First-principles data

Crystal & Space group & Case & Theory & Remark & Result & measured \\
\hline
HfLi2Br6 & P-31m & - & vdW-DF & without LO-TO splitting & top zone-centre optical mode 264 1/cm & - \\
VC & P63/mmc & started as wurtzite & GGA-PBEsol & - & DOS within ~0.2 eV of EF 0.673 states/eV per atom; average vF 3.666 10⁵ m/s; relative energy E_rel (reference: Cmcm structure) -266.8 meV/atom & - \\
Mn4Mg2Se4TeS & Cm & - & M06-SX & - & net magnetic moment μ 1.67 Bohr magnetons per atom & - \\
AuPt3Hf4 & Pm & - & GGA-PBEsol & - & formation energy -0.96 eV per atom & - \\
NiSrO3 & P63mc & - & r2SCAN meta-GGA & - & theoretical min. direct gap 1.827 eV & - \\
Sc2MgS4 & R-3m & lattice parameters set to MgAl2S4 values & r²SCAN+D3(BJ) & doubtful & effective mass of electrons 4.37 m0 & - \\
CuYS2 & Pnma & - & HSE06 hybrid DFT & - & calculated density 4.294 g/cm^3; mean nearest-neighbour distance 2.407 Å; a-axis length 13.47 Å; cell length b 3.968 Å; lattice constant c 6.266 Å; shortest Cu–X distance (X any atom) 2.305 Å & a = 13.453, b = 3.981, c = 6.291 Å (X-ray diffraction, on the paper's own axes) \\
PoBiBr & P3m1 & +3% [11-20] uniaxial strain & optB88-vdW & - & effective mass of electrons 0.13 m0 & - \\
VNaAgF6 & F-43m & - & r2SCAN meta-GGA & - & formation energy -2.60 eV per atom & - \\
WMnBa2O6 & Fm-3m & 10 GPa & HSE06 hybrid DFT & - & largest single-site spin moment (m_max) 4.524 μB & WMnBa2O6 (Fm-3m): ordered moment = 4.5 μB (for Mn, give or take 0.1, at 2 K, by neutron diffraction, on a powder) \\
C20H10F8O4 & P-1 & - & r²SCAN+D3(BJ) & doubtful: it includes the strain energy of another functional's geometry & formation energy -0.57 eV per atom & - \\
Fe2HfB2 & I4/mmm & +0.75% (001) biaxial strain & GGA-PBEsol & - & average in-plane stress (σxx + σyy)/2 (tensile > 0) 3.866 GPa & - \\
monoclinic In2Ge2O7 & - & +4.5% [001]/[010] shear strain & Hartree-Fock & - & theoretical min. direct gap 12.81 eV & unstrained In2Ge2O7 (C2/m): band gap = 4.43 eV \\
ZrSiS4 & I41/amd & - & HSE06 hybrid DFT & - & volume per atom 21.0 Å3/atom & - \\
W3MoO12 & Cm & - & r2SCAN meta-GGA & - & formation energy -2.26 eV per atom & - \\
MgSiN2 & Cm & lattice parameters set to MgGeN2 values & GGA-PBEsol & - & theoretical min. direct gap 2.071 eV & MgSiN2 (Pna21): smallest direct gap = 6.35 eV (film, optical transmittance) \\